Simulation summary

* Sb2Fe4O9 (space group Cc): r²SCAN largest spin moment on one atom 3.690 μB
* Sb2S3 (space group C2/m), +1.5% biaxial strain in the (001) plane: PBE+D3(BJ) volume 24 Å³ per atom [experimental value: unstrained Sb2S3 (Pnma): volume = 24.36 Å³/atom (diffraction)]
* CuGaW2O8 (space group C2/c), +2% biaxial strain in the (100) plane: GGA-PBEsol mean electron effective mass 1.94 electron masses
* tetragonal rutile vanadium(IV) oxide: GGA-PBEsol density of states at the Fermi level 0.479 states/eV per atom, spin polarisation near the Fermi level 87.14 %, largest spin moment on one atom 1.015 μB
* Sn3ZnO4 (space group Pmm2), ordered Pmm2 structure with 45% unlike-atom pairs: SevenNet-0+D3(BJ) (machine-learned potential) (remark: doubtful: it relaxed to a cell whose proportions differ from the given one's by over 8%) energy relative to the Pmm2 order with 35% unlike pairs 0.001 meV/atom
* GaSbSeTe2 (space group C2/m): PBE+D3(BJ) volume 27 Å³ per atom
* CsGaCuAs2 (space group P-4m2): GGA-PBE (remark: doubtful) density of states within about 0.2 eV of the Fermi level 0.213 states/eV per atom
* 27R-carborundum (space group R3m), +0.75% [1-100] uniaxial strain: GGA-PBE computed band gap 2.0 eV [experimental value: unstrained SiC (α, P63mc): band gap = 3.03 eV (0 K, indirect)]
* Pb3HfTi2O9 (space group P4mm): SevenNet-l3i5 (machine-learned potential) lowest optical phonon at the zone centre (negative if imaginary) 20.50 cm⁻¹
* ScIn2YN4 (space group P3m1): GGA-PBEsol (remark: doubtful) static dielectric constant 14
* ScInAl2N4 (space group I-42m): GGA-PBEsol volume 13 Å³ per atom
* Sr2HfTiO6 (space group I4/m): SevenNet-l3i5 (machine-learned potential) (remark: without LO-TO splitting) highest zone-center phonon frequency 797 cm⁻¹